According to rev-vdW-DF2, MnP-type iron arsenide has a theoretical band gap E$_g$ of 0.0 eV. As measured, it has a band gap of 0 eV (metallic, no gap). At the DFT (r2SCAN) level, YMg3Si2 in P6/mmm shows a theoretical band gap E$_g$ of 0.0 eV. According to PBE+D3(BJ), O$_4$SiSn in Cc, no. 9 (-1.5% uniaxial strain along [100]) has a theoretical band gap E$_g$ of 2.8 eV. According to DFT (r2SCAN), AlBNP in Pmm2, no. 25 (remark: doubtful: the gap is so narrow that the bands may be crossed or inverted) has a theoretical band gap E$_g$ of 0.1 eV. At the DFT (PBE) level, PbMgTa$_2$N$_4$ (lead magnesium tantalum nitride) in I-4m2, no. 119 shows a theoretical band gap E$_g$ of 0.0 eV. According to revPBE, BiNb$_2$S$_4$Sb in P-3m1, no. 164 (on the lattice of BiNb2AsS4) has a theoretical band gap E$_g$ of 0.0 eV. According to hybrid DFT (HSE06), ScAl2B3N6 in P-6m2 (on the lattice of GaAl2B3N6) has a theoretical band gap E$_g$ of 0.0 eV. According to PW91, KMgAs (potassium magnesium arsenide) in P4/nmm, no. 129 (+1.5% biaxial strain in the (100) plane) has a theoretical band gap E$_g$ of 1.0 eV. According to DFT (PBE), Ge$_3$N$_8$Si$_3$ in Pm, no. 6 (+3% uniaxial strain along [100]) has a theoretical band gap E$_g$ of 2.9 eV. According to DFT-LDA, a sheet of GaSe (+2.4% biaxial strain in its plane) has a theoretical band gap E$_g$ of 1.4 eV. According to r²SCAN+D3(BJ), TaMo3S5Se3 in P3m1 (+3% biaxial strain in the (0001) plane) has a theoretical band gap E$_g$ of 0.0 eV. According to DFT-LDA, HfTiV$_2$O$_8$ (hafnium titanium vanadium oxide) in Imm2, no. 44 (+1.6% biaxial strain in the (001) plane, other dimensions held) has a theoretical band gap E$_g$ of 0.0 eV. At the LAK level, Ta10Ge3Si3 in Fmm2 shows a theoretical band gap E$_g$ of 0.0 eV. According to hybrid DFT (HSE06), GeO$_4$Si in Cmmm, no. 65 (+1.12% shear strain between [001] and [100]) has a theoretical band gap E$_g$ of 5.1 eV. According to r²SCANh, CsNiCl$_3$ (cesium nickel trichloride) in P6$_3$/mmc, no. 194 (+2.4% uniaxial strain along [0001], other dimensions held) has a theoretical band gap E$_g$ of 3.7 eV. Experimentally, unstrained CsNiCl3 (P63/mmc) has an optical gap of 3.51 eV (powder, diffuse reflectance). At the PBEsol0 level, Al$_2$SSe in P-6m2, no. 187 (-0.8% biaxial strain in the (0001) plane) shows a theoretical band gap E$_g$ of 2.7 eV.